Nb-Pd-Al compound NbPdAl (I4mm), on the lattice of NbPdGa
functional: r²SCAN
calculated VBM–CBM gap: 0.0 eV

Bi2Te3-type In<sub>2</sub>Te<sub>3</sub>, -1.2% uniaxial strain along [0001]
functional: HSE06+D3(BJ)
calculated VBM–CBM gap: 0.0 eV
expt.: unstrained In2Te3 (F-43m): band gap = 1.0 eV (298 K)

rubidium thallium sulfide RbTlS (R3m)
functional: HSE
calculated VBM–CBM gap: 2.1 eV

Al2GaN2As (P3m1)
functional: LDA+SOC
calculated VBM–CBM gap: 0.0 eV

NaCl-type CdS, -0.5% biaxial strain in the (110) plane
functional: HSE
calculated VBM–CBM gap: 1.2 eV
expt.: unstrained CdS (phase not stated): band gap = 2.42 eV (direct, bulk)

W<sub>2</sub>O<sub>2</sub>I<sub>5</sub>Br<sub>3</sub> (P1)
functional: HISS+SOC
calculated VBM–CBM gap: 0.5 eV

C49-TiSi<sub>2</sub>, +2% biaxial strain in the (100) plane, other dimensions held
functional: HSE
calculated VBM–CBM gap: 0.0 eV
expt.: unstrained TiSi2 (C49, Cmcm): band gap = 0 eV (metallic, no gap)

LuScSi<sub>2</sub>O<sub>7</sub> (C2)
functional: r²SCAN
calculated VBM–CBM gap: 5.3 eV

Ni-Li-Zn compound NiLiZn<sub>5</sub> (P4/mmm)
functional: GGA-PBEsol
calculated VBM–CBM gap: 0.0 eV

Sr-Nb-Ir compound SrNb<sub>2</sub>Ir<sub>2</sub> (I4/mmm)
functional: r²SCAN
calculated VBM–CBM gap: 0.0 eV

GaAl<sub>2</sub>BN<sub>4</sub> (I-4), at 2 GPa
functional: HSE
calculated VBM–CBM gap: 4.4 eV

rubidium indium selenide RbInSe (Cmcm)
functional: vdW-DF2
calculated VBM–CBM gap: 0.0 eV

InGa<sub>3</sub>AlAs<sub>2</sub>Sb<sub>3</sub> (Cm)
functional: CAM-B3LYP
calculated VBM–CBM gap: 3.4 eV

sodium potassium selenide NaKSe (F-43m)
functional: TASK
calculated VBM–CBM gap: 4.6 eV

HfNbAsP (P-6m2), on the lattice of HfZrAsP
functional: HSE
calculated VBM–CBM gap: 0.0 eV

double perovskite Ba<sub>2</sub>ScSbO<sub>6</sub>, +0.75% biaxial strain in the (001) plane
functional: r²SCAN
calculated VBM–CBM gap: 4.1 eV
expt.: unstrained Ba2ScSbO6 (Fm-3m): band gap = 4.2 eV (powder, diffuse reflectance)